Calculated properties

When InAlO3 (Cm) (-2.25% uniaxial strain along [001], other dimensions held) is calculated with DFT (PBE), the energy relative to the unstrained cell is 5.655 meV/atom and the uniaxial stress, positive in tension is -6.702 GPa.

We ran HSEsol on wurtzite silicon carbide and found that its calculated smallest direct gap is 4.963 eV. Experiment gives SiC (cubic, F-43m) a smallest direct gap of 6.0 eV (300 K).

We ran DFT (PBEsol) on HfPtSi (Pnma) (+1.5% uniaxial strain along [001]) and found that its lattice constant a is 6.511 Å, its lattice constant b is 3.854 Å, its lattice constant c is 7.624 Å, its density is 13.95 g/cm³, its mean distance to the nearest neighbour is 2.562 Å and its shortest distance from Si to its first shell of neighbours is 2.482 Å. Experiment gives HfPtSi (Pnma) a = 6.55, b = 3.881, c = 7.505 Å (quoted from experiment, on the paper's own axes).

When Ga2AlP2As (P3m1) is calculated with DFT (PBE), the formation energy is -0.44 eV per atom.

We ran MACE-MPA-0 (machine-learned potential) on rock-salt ZnO (Fm-3m) (started as rocksalt) and found that its volume is 10.2 Å³ per atom. Measurements on ZnO (P63mc) find a volume of 11.90 Å³/atom (293 K, diffraction).

When ordered AlAs0.75Sb0.25 (Cm) (+3% biaxial strain in the (010) plane) is calculated with DFT (PBEsol), the mean electron effective mass is 0.09 electron masses.

We ran r2SCAN+rVV10 on GeSn2C2 (Imm2) and found that its density of states within about 0.2 eV of the Fermi level is 0.327 states/eV per atom.

We ran SevenNet-0 (machine-learned potential) on cubic antiperovskite rubidium auride oxide and found that its longitudinal speed of sound in a polycrystal is 2.745 km/s, its transverse speed of sound in a polycrystal is 1.520 km/s and its elastic Debye temperature is 153.8 K.